Simulation summary

formula; symmetry; system; theory; remark; E_f [eV/atom]; measured
Ti4Al3Si4Ge; C2, monoclinic; -; SCAN; doubtful: it includes the strain energy of another functional's geometry; -0.42; -
GaBSb2; P3m1, trigonal; -; MACE-MPA-0 (machine-learned potential); -; 0.26; -
γ-GaSe; R3m; -; vdW-DF-cx; doubtful: it includes the strain energy of another functional's geometry; -0.58; GaSe (phase not stated): formation enthalpy = -146.4 kJ/mol (298 K)
Mg3CdCu8; P-4m2; -; GGA-PBEsol; -; -0.11; -
CsRbHfF6; P3m1, trigonal; -; r²SCAN; doubtful: it includes the strain energy of another functional's geometry; -3.69; -
MoSeTe; R3m, rhombohedral; 2D sheet, 1-layer slab; r²SCAN; doubtful: it includes the strain energy of another functional's geometry; -0.49; -
LuScSiGeO7; P1; -; GGA-PBE; doubtful: it includes the strain energy of another functional's geometry; -2.81; -
Ga8Te4Se3S; P3m1, trigonal; -; PET-OMat-S+D3(BJ) (machine-learned potential); -; -0.42; -
Ag10SbPS8; Cm, monoclinic; -; PBE+rVV10L; doubtful: it includes the strain energy of another functional's geometry; -0.11; -
Na2TaNbO6; Fm-3m; -; GGA-PBEsol; -; -2.65; -
TaWTe4; P-6m2; -; r²SCAN; doubtful: it includes the strain energy of another functional's geometry; -0.24; -
ordered Hf0.75Zr0.25Se2; -; 2D sheet; rev-vdW-DF2; -; -1.31; -
ordered InSe0.5S0.5; R3m, rhombohedral; -; r2SCAN+rVV10; doubtful: it includes the strain energy of another functional's geometry; -0.69; -
KCdCl3; Pnma; -; PET-OMAD-S (machine-learned potential); -; -1.50; formation enthalpy = -844.7 kJ/mol (298 K, quoted from Glushko's handbook)
MgCd2C3N6; C2/m, monoclinic; -; PET-MAD-S 1.6 (machine-learned potential); -; -0.32; -
YAgTe2; P-421m, tetragonal; -; GGA-PBEsol; -; -0.91; -